First-principles data

Formula	Symmetry	Functional	Result	lab value
thallium vanadium sulfide (Tl3VS4)	I-43m, no. 217	revTPSS	unit-cell parameter a 7.528 angstrom	a = 7.497 Å (cubic)
bertrandite (Be4Si2O7(OH)2)	-	HSE06	unit-cell parameter a 8.722 angstrom; length of lattice vector b 15.313 angstrom; lattice constant c 4.572 angstrom	a = 8.713, b = 15.268, c = 4.568 Å (diffraction, on the paper's own axes)
Sr-åkermanite (Sr2MgSi2O7)	P-421m	r2SCAN+D3	unit-cell parameter a 7.984 angstrom; lattice constant c 5.141 angstrom	a = 8.011, c = 5.164 Å (293 K, diffraction)
defect chalcopyrite cadmium indium telluride	I-4, no. 82	revPBE+D3	unit-cell parameter a 6.201 angstrom; lattice constant c 12.378 angstrom	a = 6.205, c = 12.41 Å (defect chalcopyrite, 298 K)